DFT results

| Compound | Symmetry | System | Theory | Result | expt. |
|---|---|---|---|---|---|
| monoclinic RhPBr2 | C2/m | temperature: 300 | r2SCAN+rVV10 | r2SCAN BTE lattice thermal conductivity along c at 300 K 9.81 W/m·K | - |
| monoclinic Ca3SrO4 | C2/m | temperature: 300 | DFT-r2SCAN | r2SCAN BTE lattice thermal conductivity along c at 300 K 6.45 W/m·K | - |
| monoclinic Bi4Te3S3 | Cm | temperature: 300 | r2SCAN+rVV10 | r2SCAN BTE lattice thermal conductivity along c at 300 K 1.81 W/m·K | - |
| monoclinic SnHfO4 | P2/c | temperature: 300 | DFT-r2SCAN | r2SCAN BTE lattice thermal conductivity along c at 300 K 17.95 W/m·K; lattice thermal conductivity enhancement on isotopic purification at 300 K (r2SCAN) 1.12 % | - |
| monoclinic In2Cu2SiS6 | C2 | temperature: 300 | DFT-r2SCAN | r2SCAN BTE lattice thermal conductivity along c at 300 K 6.52 W/m·K | - |
| rhombohedral magnesium hafnate | R-3 | temperature: 300 | DFT-r2SCAN | r2SCAN BTE lattice thermal conductivity along c at 300 K 9.51 W/m·K | - |
| monoclinic GaCuSeS | Cc | temperature: 300 | DFT-r2SCAN | r2SCAN BTE lattice thermal conductivity along c at 300 K 8.00 W/m·K | - |
| triclinic ZnCu2GeTe2S2 | P1 | temperature: 300 | DFT-r2SCAN | r2SCAN BTE lattice thermal conductivity along c at 300 K 6.14 W/m·K | - |
| chalcopyrite zinc tin phosphide | - | temperature: 300, grain: 1 | r2SCAN+rVV10 | r2SCAN BTE lattice thermal conductivity along c at 300 K 41.21 W/m·K | thermal conductivity = 4.2 W/(m K) (polycrystal, 300 K, flash thermal diffusivity) |
| orthorhombic Zn4CdO5 | Cmc21 | temperature: 300 | DFT-r2SCAN | r2SCAN BTE lattice thermal conductivity along c at 300 K 14.20 W/m·K | - |
| rhombohedral SmNaTe2 | R-3m | temperature: 300 | DFT-r2SCAN | r2SCAN BTE lattice thermal conductivity along c at 300 K 0.97 W/m·K | - |
| rhombohedral HgMgTe2 | R3m | - | DFT-r2SCAN | r2SCAN BTE lattice thermal conductivity along c at 300 K 1.32 W/m·K | - |
| rhombohedral PbCa3Se4 | R-3m | temperature: 300 | DFT-r2SCAN | r2SCAN BTE lattice thermal conductivity along c at 300 K 1.71 W/m·K | - |
| tetragonal AlHg2CuTe4 | I-4 | temperature: 300 | r2SCAN+rVV10 | r2SCAN BTE lattice thermal conductivity along c at 300 K 1.28 W/m·K | - |
| Sr2SnO4 | Pbam | temperature: 300 | DFT-r2SCAN | r2SCAN BTE lattice thermal conductivity along c at 300 K 11.93 W/m·K | - |
| half-Heusler PtScSb | F-43m | temperature: 300 | DFT-r2SCAN | r2SCAN BTE lattice thermal conductivity along c at 300 K 12.10 W/m·K; lattice thermal conductivity enhancement on isotopic purification at 300 K (r2SCAN) 0.6 % | - |
| HgCd2Se3 | Imm2 | temperature: 300 | r2SCAN+rVV10 | r2SCAN BTE lattice thermal conductivity along c at 300 K 0.87 W/m·K | - |
| monoclinic zinc diarsenide | - | temperature: 300 | DFT-r2SCAN | r2SCAN BTE lattice thermal conductivity along c at 300 K 10.26 W/m·K; lattice thermal conductivity enhancement on isotopic purification at 300 K (r2SCAN) 1.27 % | - |
| CuMgInTe3 | C2221 | temperature: 300 | DFT-r2SCAN | r2SCAN BTE lattice thermal conductivity along c at 300 K 7.17 W/m·K | - |
| tetragonal InZn2AgTe4 | I-4 | temperature: 300 | r2SCAN+rVV10 | r2SCAN BTE lattice thermal conductivity along c at 300 K 3.54 W/m·K | - |
| trigonal GeSiO4 | P3121 | temperature: 300 | DFT-r2SCAN | r2SCAN BTE lattice thermal conductivity along c at 300 K 9.41 W/m·K | - |
| tetragonal Zn4CdS5 | I-4 | temperature: 300 | DFT-r2SCAN | r2SCAN BTE lattice thermal conductivity along c at 300 K 12.83 W/m·K | - |
| cadmium tin phosphide chalcopyrite | - | temperature: 300 | r2SCAN+rVV10 | r2SCAN BTE lattice thermal conductivity along c at 300 K 16.89 W/m·K | thermal conductivity = 14 W/(m K) (chalcopyrite, 300 K) |
| defect chalcopyrite CdGa2S4 | I-4 | temperature: 300 | DFT-r2SCAN | r2SCAN BTE lattice thermal conductivity along c at 300 K 7.79 W/m·K | - |